First-principles data

crystal & symmetry & case & experiment & method & remark & result \\
\hline
La2RuAlO6 & R-3 & - & - & SevenNet-l3i5 (machine-learned potential) & without LO-TO splitting & highest zone-center phonon frequency 718 cm-1 \\
CdZnSe2 & P3m1 & - & - & SCAN & - & mean electron effective mass 0.10 m_e \\
Cd3ZnSe2Te2 & P3m1 & - & - & r²SCAN & without LO-TO splitting & highest zone-center phonon frequency 216 cm-1 \\
Ca3SiO & Imma & +1% (001) biaxial strain & unstrained Ca3SiO (Pnma): volume 20.98 Å³/atom (diffraction) & PET-OMAD-S (machine-learned potential) & - & volume 20.5 Å³/atom \\